compound; symmetry; system; theory; result; expt.
AuAg2NaO2; #72; temperature: 300; Boltzmann equation in PET-MAD, on a structure that the potential relaxed and DFT didn't; "coherence fraction κC/κL at 300 K (MLIP, BTE) 9 %; four-phonon scattering fraction for heat-carrying phonons at 300 K (BTE, MLIP) 20 %; phonon mean free path at which the normalized cumulative κL reaches 0.5 (BTE with an MLFF, T = 300 K) 8.7 nm"; -
Sc3Li10TeBr17; #10; -; DFT (r2SCAN); computed energy gap 1.79 eV; -
ScCuBaTe3; #63; -; DFT (r2SCAN); volume 29.6 Å^3/atom; -
AlRhMgLi; #216; -; DFT (r2SCAN); "ρ 4.61 g/cm^3; energy relative to competing phases 48 meV atom⁻¹; cohesive energy (E_coh) 3.64 eV atom⁻¹; total DOS at the Fermi energy 0.37 per eV per atom"; -
LaC6; #166; -; DFT (r2SCAN); "ρ 4.50 g/cm^3; energy relative to competing phases 16 meV atom⁻¹; cohesive energy (E_coh) 7.23 eV atom⁻¹; total DOS at the Fermi energy 0.23 per eV per atom"; -
kesterite-type SnZnCu2S4; -; -; r2SCAN+rVV10, averaged at 300 K; direction-averaged hole mass 0.82 m_e; -
Y2Bi2Te3; R-3m; -; r2SCAN+D4; net spin moment 0.00 μ_B/atom; -
monoclinic NaSbS2; #15; -; DD-r2SCANH with spin-orbit coupling; computed energy gap 1.79 eV; optical gap = 1.73 eV (at room temperature, by diffuse reflectance, on a powder)
In2BaBr4; #59; -; r2SCAN+rVV10; formation energy per atom -1.47 eV atom⁻¹; -
CdRbAs3O6; #57; -; DFT (r2SCAN); computed smallest direct band-gap energy Eg,dir 3.05 eV; -
PbSeO3; #160; -; r2SCAN, static, by perturbation theory; "powder-averaged static SHG coefficient 1.40 pm/V; largest zero-frequency second-harmonic coefficient d for co-polarized fields 2.19 pm/V"; -
In3AsTe2I2; #156; -; r2SCAN+rVV10; "ρ 5.28 g/cm^3; energy relative to competing phases 19 meV atom⁻¹; cohesive energy (E_coh) 2.83 eV atom⁻¹"; -